DFT results

Within VASP (PBEsol, Makov-Payne), O3c vacancy with one Sr neighbor in HfO₂ under Δμ(O) = −2 eV (remark: Fermi level 2 eV below the conduction edge) is found to have a formation energy of 2.56 eV.
The (110) surface of BaSm2PdO5 in P4/mbm was studied in DFT-r2SCAN, where its surface energy equals 1.5 J/m².
Tm₂BCN in I4mm was studied in DFT-r2SCAN, where its volume equals 13 Å³ per atom.
Within DFT-r2SCAN, LaThAl₆ in P-6m2 is found to have a net magnetic moment of 0.0 μB per atom.
MnP-type iron monophosphide in Pnma (non-spin-polarized) was studied in DFT-r2SCAN, where its volume equals 11 Å³ per atom. In the lab, FeP (Pnma) shows a volume of 11.80 Å³/atom (diffraction).
Within an estimate of Eu²⁺'s light (r2SCAN+U ΔSCF and a learned potential's force constants, scaled to measurement), Sr3AlO4F in I4/mcm is found to have an estimated energy of Eu²⁺'s 5d-4f emission of 2.44 eV.
Within r2SCAN+rVV10, BaP in Fm-3m is found to have a formation energy of -0.8 eV per atom.
HfCuSi₂ in P4/nmm was studied in DFT-r2SCAN, where its formation energy equals -0.5 eV per atom.
Within r2SCAN+rVV10, Hf₂Pd in I4/mmm is found to have a calculated band gap of 0.0 eV.
Within DFT-r2SCAN, AcPt2Si2 in P4/nmm is found to have a formation energy of -1.1 eV per atom.
Bi₃O₃SBr in Pmn2₁ was studied in r2SCAN+D4, where its net magnetic moment equals 0.0 μB per atom.
Rh₃Ge₇ in Im-3m (compare: mixture) was studied in DFT (LDA), where its volume in LDA equals 15.78 Å³ per atom and its formation energy in LDA equals -0.374 eV per atom.
Within r2SCAN+rVV10, delafossite copper aluminum oxide in R-3m is found to have a density of 5.18 g/cm³, an energy above competing phases of -20 meV/atom and a cohesive energy of 5.72 eV/atom. Measurements on it find a density of 5.06 g/cm³ (delafossite).
CaMg₂Al₂₀ in P4/nmm (compare: mixture) was studied in DFT (LDA), where its volume in LDA equals 16.98 Å³ per atom and its formation energy in LDA equals -0.031 eV per atom.
Within DFT-PBEsol, SrPtAl2 in Cmcm is found to have a density of 6.44 g/cm³ and a states at Fermi level of 0.47 per eV per atom.
a sample of GaAs with 10^17.3 Be and 10^19.2 B dopant atoms per cubic centimeter that was grown at 900 °C (anion share 0.5, hydrogen pressure 10^−1 bar) before annealing at 725 °C was studied in VASP (PBEsol), where its log10 of the holes per cm³ equals 18.02, its log10 of the solubility per cm³ equals 20.78 and its supersaturation equals 0.619 eV.